* ZrWSi [Ima2]: PET-MAD-S 1.6 (machine-learned potential) (remark: without LO-TO splitting) top optical phonon 403 cm-1
* In4AlAs2Bi3 [Imm2, #44], at the lattice parameters of In4AlAs2Sb3: AM05 calculated band gap 0.00 eV
* Sr2HfS4 [Pbam, #55]: PET-OMat-S (machine-learned potential) (remark: without LO-TO splitting) top optical phonon 324 cm-1
* rhombohedral Ni3C: LDA volume 9.2 Å³/atom
* Mg2BrI3 [Pm], -3% uniaxial strain along [010]: r2SCAN+D3(BJ) energy relative to the unstrained cell 4.790 meV/atom, uniaxial stress, positive in tension -1.618 GPa
* Cs2TlPO4 [Imm2, #44]: DD-r2SCANH calculated band gap 6.57 eV
* AlInGa2N2As2 [Pm, #6]: r2SCAN+SOC volume 17.3 Å³/atom
* VMo [P4/nmm]: LDA volume 13.8 Å³/atom
* PtCo2Si2 [P4/mbm, #127]: r2SCAN+rVV10 (remark: doubtful: it includes the strain energy of another functional's geometry) energy of formation -0.43 eV/atom
* VSn3O8 [Immm, #71]: HSEsol net moment 0.08 μB/atom
* IrAgCu3 [Cm], +3.6% biaxial strain in the (001) plane: HSE06 volume 14.2 Å³/atom
* Sc2SnP [Cmcm]: HSE06 calculated band gap 0.00 eV
* Sr4Au2AsP [P2/m, #10]: r2SCAN energy of formation -1.06 eV/atom
* Li3YSc2S3Te3 [P31m, #157], (10-10) in-plane biaxial strain of +1.6%: LDA calculated smallest direct gap 1.327 eV
* Cs2SnCl4Br2 [I4/mmm, #139]: LDA energy of formation -1.71 eV/atom
* Al6GaN3As4 [R3m]: optB88-vdW density of states within about 0.4 eV of the Fermi level 0.070 states/eV per atom
* cubic GaN: PET-OMAD-S (machine-learned potential) longitudinal speed of sound in a polycrystal 7.156 km/s, transverse speed of sound in a polycrystal 4.046 km/s, elastic Debye temperature 595.6 K; vs lab value: GaN (P63mc): longitudinal speed of sound 7.799 km/s (single crystal, average of measured single-crystal elastic constants), transverse speed of sound 4.444 km/s (single crystal, average of measured single-crystal elastic constants); GaN (wurtzite, P63mc): Debye temperature 600 K
* RuRhPtAl3 [Amm2, #38], (001) in-plane biaxial strain of -1.5%: PET-OMAD-S (machine-learned potential) lowest optical phonon at the zone centre (negative if imaginary) 114.3 cm⁻¹
* SrAuCuGe2 [I-4m2, #119]: r2SCAN density of states within about 0.2 eV of the Fermi level 0.303 states/eV per atom
* Sr3Sb2O8 [R-3m]: r2SCAN lowest optical phonon at the zone centre (negative if imaginary) -106.8 cm⁻¹, mean electronic relative permittivity 3.361, long-wavelength refractive index (mean over directions) 1.833, birefringence (extraordinary less ordinary index) 0.021
* RhCuAl3 [I4mm, #107]: mBEEF calculated band gap 0.00 eV
* Mg2ZnO3 [I4/mmm, #139], under an applied pressure of 8 GPa: HSE03 calculated smallest direct gap 5.316 eV
* TaAuPtPd [I-4m2, #119]: r2SCAN resistivity times mean free path, ρλ (in the basal plane) 11.20 10⁻¹⁶ Ω m², resistivity times mean free path, ρλ (along c) 25.13 10⁻¹⁶ Ω m²
* Ag2ZnTiS3Te [Cm, #8]: HSE06 energy of formation -0.70 eV/atom